Computed values

Within HSE06, Rb3YNb2O8 (P-3m1) is found to have a calculated direct band gap of 6.03 eV and a calculated band gap with SOC of 5.91 eV.

Within HSE06, Ba6Nd2Ti4O17 (P63/mmc) (remark: 4f levels left out) is found to have a calculated direct band gap of 4.38 eV.

Within HSE06, CdIn2S4 (Fd-3m) is found to have a calculated direct band gap of 2.34 eV and a calculated band gap with SOC of 2.21 eV. As measured, it has a smallest direct gap of 2.62 eV (300 K, absorption) and a band gap of 2.28 eV (spinel, 300 K, indirect, allowed, optical).

K2CaSnTe4 (I-42m) was studied in HSE06, where its calculated direct band gap equals 1.76 eV, its calculated band gap with SOC equals 1.66 eV and its calculated minimum direct band gap with spin-orbit coupling equals 1.70 eV.

GdAg2InO4 (P-3m1) was studied in HSE06, where its calculated direct band gap equals 2.02 eV.

Sn4Se3S (Pm) was studied in HSE06, where its calculated direct band gap equals 1.35 eV, its calculated band gap with SOC equals 0.96 eV and its calculated minimum direct band gap with spin-orbit coupling equals 1.29 eV. Experiment gives Sn4Se3S (alloy, Pnma) a band gap of 0.94 eV (300 K).

Within HSE06, SrPbGa4O8 (Imm2) is found to have a calculated direct band gap of 4.78 eV, a calculated band gap with SOC of 4.39 eV and a calculated minimum direct band gap with spin-orbit coupling of 4.43 eV.

Na2CrCl4 (P21/c) was studied in HSE06, where its calculated direct band gap equals 3.48 eV.

Within r²SCAN, KAgRe2O8 (C2/m) is found to have a calculated direct band gap of 2.95 eV and a calculated band gap with SOC of 2.86 eV.

K2RhOs3O12 (R-3m) was studied in HSE06, where its calculated direct band gap equals 0.16 eV.

Within HSE06, TlScSnF6 (P3) is found to have a calculated direct band gap of 5.78 eV, a calculated band gap with SOC of 5.48 eV and a calculated minimum direct band gap with spin-orbit coupling of 5.61 eV.

Mg2(BO3)F (R-3c) was studied in HSE06, where its calculated direct band gap equals 6.51 eV and its calculated band gap with SOC equals 6.20 eV.

CsGd2Ag3Te5 (Cmcm) was studied in HSE06, where its calculated direct band gap equals 1.61 eV and its calculated band gap with SOC equals 1.43 eV.

Ga2O(PO4) (P-1) was studied in HSE06, where its calculated direct band gap equals 5.38 eV and its calculated band gap with SOC equals 5.21 eV.

beta-Zr2N2S was studied in HSE06, where its calculated direct band gap equals 2.63 eV and its calculated band gap with SOC equals 1.43 eV. Measurements on Zr2N2S (P63/mmc) find an optical gap of 2.9 eV (film, nanostructure, 99 nm, ellipsometry).

Within HSE06, K3La3PtO8 (R-3m) is found to have a calculated direct band gap of 3.11 eV, a calculated band gap with SOC of 3.02 eV and a calculated minimum direct band gap with spin-orbit coupling of 3.02 eV.